First-principles data

CoAl3(0001) surface (space group P63/mmc, hexagonal), 15.0 Å thick film by HSE => DOS within ~0.2 eV of EF 0.420 states/eV per atom
Cu2GeS2Se (space group Imm2), (010) surface, 5.6 Å film by HISS => electron affinity χ 4.49 eV
ZrSiO4 (space group I41/amd), S substituting for O, 1 in 32 by DD-RSH-CAM => calculated largest gap near EF 6.421 eV, calculated E_gap (HOMO-LUMO) 6.421 eV; vs measured: undoped ZrSiO4 (I41/amd): band gap 7.1 eV (estimate from synchrotron-excited luminescence spectra)
Ga4BAs4Sb(11-20) surface (space group R3m, rhombohedral), 3.9 Å thick film by r²SCAN => surface energy γ 0.38 J/m2
TiSn2S6 (space group P-31m, trigonal) by DFT-LDA => average volume per atom 20.4 Å³ per atom
Zn4SSe3 (space group P-4m2), Al substituting for Zn (next to 4 Se), 1 in 16 by r²SCAN+rVV10 => energy of substitution 1.36 eV
TiRhSi(1 0 0) surface (space group Pnma, orthorhombic), 9.3 Å thick film by HSE (remark: doubtful: it includes the strain energy of another functional's geometry) => surface energy γ 2.57 J/m2
Nb6CuP2 (space group P-62m, hexagonal) by r²SCAN => DOS within ~0.4 eV of EF 0.725 states/eV per atom, elastic stiffness coefficient c11 147.2 GPa, elastic stiffness coefficient c12 323.1 GPa, elastic stiffness coefficient c13 143.8 GPa, elastic stiffness coefficient c33 291.6 GPa, elastic stiffness coefficient c44 91.26 GPa
TiVC (space group I-42d), (110) surface, 9.7 Å film by GGA-PBEsol => DOS within ~0.2 eV of EF 0.946 states/eV per atom
KInCl3 (space group R-3, rhombohedral) by SOGGA => G_VRH 5.72 GPa, Young's modulus E in the Hill approximation 15.58 GPa, elastic stiffness coefficient c11 32.49 GPa, elastic stiffness coefficient c12 18.76 GPa
Ta2RuAl3 (space group P63/mmc, hexagonal), neutral Ta on the Ru site, calculated in a cell of 36 atoms by r²SCAN+D3(BJ)-ATM => DOS within ~0.4 eV of EF 0.600 states/eV per atom
PuRu (space group Pm-3m, cubic) by GGA-PBEsol (remark: doubtful) => magnetic moment 2.12 Bohr magnetons per atom
ScIrBi (space group F-43m), (110) surface, 11.3 Å film by r²SCAN => DOS within ~0.2 eV of EF 0.717 states/eV per atom
Ca2CuO3 (space group Immm, orthorhombic), Cu-site Te, substitution level 1/5 by DFT-LDA (remark: doubtful: it includes the strain energy of another functional's geometry) => energy of substitution 1.32 eV
Cd3HgSeTe3(0 1 0) surface (space group Cm, monoclinic), 9.1 Å thick film by HISS => VBM depth below vacuum 6.05 eV
Sn3Ge5 (space group Cm, monoclinic), Sn-site Al (site 3 of 3), substitution level 1/12 by r²SCAN => energy of substitution -0.06 eV
AgCu (space group P4mm, tetragonal), Ag-site Au (site 2 of 5), substitution level 1/20 by PET-OMat-S (machine-learned potential) => energy of substitution -0.32 eV
CoAu2Cu3Sn6 (space group P3m1, trigonal), Cu-site Cd (next to 1 Co, 1 Cu and 6 Sn), substitution level 1/9 by r²SCAN => lattice constant a 4.167 Å, lattice parameter c 15.88 Å, average of the 8 shortest interatomic distances from the doping site 2.833 Å, relative change in volume per atom 2.136 %
HfNbPtS6 (space group P3m1, trigonal), neutral Pt self-interstitial, 36-atom supercell, referenced to the pure elements by rVV10 => formation energy E_f 0.85 eV
CmCd3O4 (space group Pm-3m, cubic) by WC => maximum atom-resolved spin moment 6.607 μB
RhCoNi4Al6 (space group Pmm2, orthorhombic), neutral Ni vacancy (site 4 of 4), 24-atom supercell, referenced to the pure elements by SevenNet-0 (machine-learned potential) => formation energy E_f 1.02 eV
ReTe2 (space group P-1, triclinic), isolated sheet, 2-layer slab by rVV10 => VBM depth below vacuum 4.70 eV
orthorhombic PdS2, isolated sheet, 1-layer by r²SCAN => calculated smallest valence-to-conduction band gap at the same k-point 1.884 eV
Sc3SbSe2(0 1 0) surface (space group C2/c, monoclinic), 11.7 Å thick film by HSE => DOS within ~0.2 eV of EF 0.485 states/eV per atom